Simulation summary

LDA run on tungsten (space group No. 229) finished: cell volume per atom = 15.5 Å^3/atom; vs experimental value: volume = 15.85 Å³/atom (diffraction)